First-principles data

We ran DFT-LDA on the (130) surface of MoCr3 (Cmcm) (no spin) and found that its surface energy per unit area is 3.62 J/m².
We ran r2SCAN meta-GGA on ScHf$_2$N$_3$(10$\bar{1}$3) surface (#164) and found that its surface energy per unit area is 1.96 J/m².
We ran r2SCAN meta-GGA on Cr$_2$Mn$_3$Ga(1 1 0) surface (#123) and found that its surface energy per unit area is 1.30 J/m².
When potassium tellurite(0001) surface (#147) is calculated with r2SCAN meta-GGA, the ionization potential is 4.23 eV.
We ran r2SCAN+rVV10 on Mg$_2$Cd$_3$TeS$_4$ (#119) and found that its lattice thermal conductivity along the most conductive direction at 300 K (BTE, r2SCAN) is 5.04 W m⁻¹ K⁻¹.
When YAu8Al4 (I4/mmm) is calculated with r2SCAN meta-GGA, the spin polarization P of the electric current (P < 0 for minority spin) is 0.00 %, the smallest principal value of the plasma frequency tensor is 4.62 eV, the largest principal plasma frequency is 5.92 eV, the ρλ is 14.3 10⁻¹⁶ Ω m², the product of bulk resistivity and mean free path along the most favourable axis is 11.1 10⁻¹⁶ Ω m² and the ρλ along the worst axis is 16.8 10⁻¹⁶ Ω m².
We ran r2SCAN meta-GGA on L10 NiPt (P4/mmm) and found that its shear modulus is 100 GPa and its elastic modulus is 263 GPa.
We ran r2SCAN+rVV10 on SrCaTi$_2$Ge$_2$O$_{10}$ (#4) and found that its cell volume per atom is 12.3 A^3/atom.
We ran r2SCAN with independent particles and r2SCANh's gap, at long wavelengths on silver bismuth tungstate (#12) (gap: own, wavelength: 589, thickness: 500) and found that its static refractive index in the independent-particle approximation is 2.28 and its independent-particle birefringence Δn in the long-wavelength limit is 0.108.
We ran DD-r2SCANH with spin-orbit coupling on tetragonal barium tungstate and found that its calculated band-gap energy is 7.87 eV.
When In$_5$Se$_5$Br(0 1 0) surface (#31) is calculated with r2SCAN meta-GGA, the ionization potential is 5.30 eV.
When In3SiO6 (R-3) is calculated with anisotropic Eliashberg theory in r2SCAN, the r2SCAN superconducting critical temperature from the anisotropic Eliashberg equations is 5.4 K.
When Fe$_2$O(PO$_4$) (#15) is calculated with r2SCAN+U, the magnetic moment is 0.00 μB/atom.
When Sc$_2$InN (#194) is calculated with HSE06 hybrid DFT (remark: without scattering by electrons; metallic, and in good metals electrons carry most of the heat; the lattice part leaves out scattering by electrons, so may be too high), the electronic thermal conductivity at 300 K from the Wiedemann–Franz law (r2SCAN) is 34.00 W m⁻¹ K⁻¹, the HSE06 lattice thermal conductivity in the a direction at 300 K from the phonon BTE is 12.01 W m⁻¹ K⁻¹, the bb component of the lattice thermal conductivity tensor at 300 K (BTE with HSE06 force constants) is 12.01 W m⁻¹ K⁻¹, the κ$_L$,c (300 K, BTE, HSE06) is 7.98 W m⁻¹ K⁻¹, the direction-averaged LTC in the isotopically pure limit at 300 K (phonon BTE at the HSE06 level) is 10.68 W m⁻¹ K⁻¹ and the lattice thermal conductivity along the most conductive direction at 300 K from the Boltzmann transport equation with HSE06 is 12.01 W m⁻¹ K⁻¹.
When FeRh$_2$Se$_4$ (#12) is calculated with Boltzmann equation in r2SCAN, the wave-like tunneling fraction of the lattice thermal conductivity at 300 K calculated with r2SCAN is 5.52 % and the mean fractional phonon linewidth ⟨Γ/ω⟩ at T = 300 K from r²SCAN is 2.2 %.
We ran r2SCAN meta-GGA on RaSr2O3 (P-3m1) and found that its magnetic moment is 0.00 μB/atom.
When In$_3$AlN$_4$ (#8) is calculated with r2SCANh, the calculated band-gap energy is 1.37 eV.
We ran r2SCAN meta-GGA on Zr$_3$AlC(0 0 1) surface (#63) and found that its surface energy per unit area is 1.95 J/m².
When beta-thorium disilicide is calculated with Ziman's formula (on r2SCAN's electron-phonon coupling, with PBEsol's spin-orbit correction), the phonon-limited (1/ρ)(dρ/dT) at T = 300 K is 0.391 % per K.
We ran r2SCAN+rVV10 on silver(III) oxide (#43) and found that its cell volume per atom is 12.2 A^3/atom. In the lab, Ag2O3 (Fdd2) shows a volume of 12.36 Å³/atom (diffraction).
When HgSnGeAsP (Pm) is calculated with HSE06 hybrid DFT, the calculated band-gap energy is 0.00 eV.
When rhombohedral bismuth telluride is calculated with r2SCAN+rVV10, the K$_0$ is 29 GPa. When it is measured, the bulk modulus is 32.5 GPa (alpha, rhombohedral tetradymite).
We ran r2SCAN, at 300 K with vibrations on monoclinic hafnium oxide (#14) and found that its V(300 K) from r2SCAN with phonon contributions is 11.64 A^3/atom. In experiments on HfO2 (P21/c), the volume is 11.53 Å³/atom (diffraction).
When rocksalt tin arsenide (#225) is calculated with r2SCAN meta-GGA, the r2SCAN electron-phonon resistivity at 300 K in the lowest-resistivity direction is 9.36 micro-ohm cm, the ratio of the largest to the smallest principal resistivity calculated with r2SCAN is 1.00, the Ziman resistivity ρ$_e$-ph at T = 77 K (r²SCAN) is 1.69 micro-ohm cm, the temperature coefficient of the phonon-limited resistivity at 300 K in r2SCAN is 0.351 % per K, the Drude relaxation time at 300 K (r2SCAN) is 6.7 fs and the Drude plasma frequency calculated with r2SCAN is 8.80 eV.